DFT results

In experiments on unstrained Bi3S3O2 (I4/mmm), the volume is 20.31 Å³/atom (diffraction).
Q: What does r2SCAN+D4 give for Bi3S3O2 in I4/mmm (+0.8% biaxial strain in the (001) plane)?
A: The volume per atom is 21 A^3/atom.

Task: estimate the HSE06 hybrid DFT result for Ba2PbV6O18 in C222.
Answer: E_f -2.5 eV/atom

Task: estimate the DFT-LDA result for SnHfSi2O8 in C2/m.
Answer: volume per atom 10 A^3/atom

Q: What does MACE-MPA-0 (machine-learned potential) give for TiZrW2Si2 in I4mm?
A: The minimum optical phonon frequency ω_min at the Γ point (imaginary modes negative) is 103.5 1/cm.

Task: estimate the MACE-MPA-0 (machine-learned potential) result for LiAgSO4 in I-4.
Answer: Voigt–Reuss–Hill shear modulus 10.43 GPa, VRH Young's modulus 28.80 GPa, c11 55.52 GPa, c12 31.41 GPa, c13 34.78 GPa and c33 48.73 GPa

Task: estimate the DFT (PBEsol) result for LaY3Pd4O10 in Pm (+2.4% biaxial strain in the (001) plane, other dimensions held).
Answer: strain energy per atom 15.99 meV atom⁻¹ and direction-averaged in-plane stress σ_ip (positive for tension) 7.965 GPa

Q: What does r2SCAN meta-GGA give for Ge8S3Se4Te in R3m?
A: The volume per atom is 23 A^3/atom.

Q: What does PET-OMAD-S (machine-learned potential) give for chalcopyrite CuGaSe2 (at 1 GPa)?
A: The Voigt–Reuss–Hill shear modulus is 27.24 GPa, the VRH Young's modulus is 72.56 GPa, the c11 is 93.70 GPa, the c12 is 61.47 GPa, the c13 is 61.21 GPa and the c33 is 92.77 GPa.

Q: What does HISS give for Si6GeCSn4 in C2 (+2.4% biaxial strain in the (001) plane, other dimensions held) (remark: doubtful)?
A: The calculated energy band gap is 0.4 eV.

Q: What does PET-OMat-S (machine-learned potential) give for Nb6TaZn in I4/mmm (remark: without LO-TO splitting)?
A: The top zone-centre optical mode is 210 1/cm.

Q: What does HSE06 hybrid DFT give for CsKTl2Pb2 in P4mm?
A: The calculated energy band gap is 0.0 eV.

Q: What does r2SCANh give for Zn2Ge2PAs3 in C2?
A: The volume per atom is 22 A^3/atom.

Task: estimate the SevenNet-0 (machine-learned potential) result for W3Nb in Pmm2.
Answer: volume per atom 17 A^3/atom

Task: estimate the PBEsol+DMFT result for Sr2MnSnO6 in I4/m (on the lattice of Sr2TiSnO6).
Answer: max. long-lived d moment (PM state) 3.014 μB and maximum short-time (τ = 0) d-shell moment 3.210 μB

Q: What does DFT-LDA give for SrAl4S7 in C2/c?
A: The m_e* is 0.30 m₀.

Task: estimate the HSE06 hybrid DFT result for Mo3Ir in Pm-3n (at 5 GPa).
Answer: DOS near E_F (about ±0.2 eV) 0.802 states/eV per atom

Q: What does PET-MAD-S 1.6 (machine-learned potential) give for BeCd3TeS3 in R3m (on the lattice of BeHg3TeS3) (remark: without LO-TO splitting)?
A: The top zone-centre optical mode is 464 1/cm.

Task: estimate the LDA (VWN) result for CuAlI4 in I-4.
Answer: calculated energy band gap 2.4 eV

Q: What does DFT (PBEsol) give for Lu2Ni2Ga in Immm?
A: The density is 10.53 g/cm³, the mean nearest-neighbour (NN) spacing is 2.563 Å, the unit cell dimension a is 4.074 Å, the b-axis lattice constant is 5.206 Å, the unit-cell edge length c is 7.983 Å and the mean distance between the lutetium site and the 15 closest atoms is 3.077 Å.

Q: What does DFT-LDA give for SnGeTe3 in P-31m?
A: The c33 is 41.64 GPa, the c44 is 9.98 GPa and the Hill-averaged Poisson ratio is 0.334.

Q: What does HISS give for TaGe in I41md (remark: without LO-TO splitting)?
A: The top zone-centre optical mode is 268 1/cm.

Q: What does HSE06 hybrid DFT give for TaW3 in Immm (+1% biaxial strain in the (001) plane)?
A: The DOS near E_F (about ±0.2 eV) is 0.292 states/eV per atom, the ⟨v_F⟩ is 8.620 10⁵ m/s, the strain energy per atom is 4.465 meV atom⁻¹ and the direction-averaged in-plane stress σ_ip (positive for tension) is 4.479 GPa.

Q: What does DFT (PBEsol) give for Mg2Hg2STe3 in Pmm2 (remark: without LO-TO splitting)?
A: The top zone-centre optical mode is 339 1/cm.

Task: estimate the r2SCAN+SOC result for ScZrSi2As2 in P4mm.
Answer: DOS near E_F (about ±0.2 eV) 0.498 states/eV per atom